Computed values

Crystal; Symmetry; System; experiment; Method; Volume [Å³/atom]
AuInI2; No. 12; -; -; DFT-PBEsol; 38
Cs2KRbO4Cl2; Cm; -; -; DFT-r2SCAN; 28
Pt2Mo; No. 71; -1% uniaxial strain along [100]; unstrained Pt2Mo (Immm): volume = 15.06 Å³/atom (diffraction); DFT-r2SCAN; 15
InAl3Sb4; Pmm2; +1.6% uniaxial strain along [100]; -; vdW-DF2; 34
Ga3InBAs5; No. 160; -; -; DFT-PBEsol; 22
alpha-VIr; Cmmm; -; volume = 13.67 Å³/atom (diffraction); DFT-PBEsol; 13
CsBrF2; Pnnm; -; -; DFT-r2SCAN; 28
L12 Ir3Zr; No. 221; -; volume = 15.33 Å³/atom (diffraction); DFT-PBEsol; 15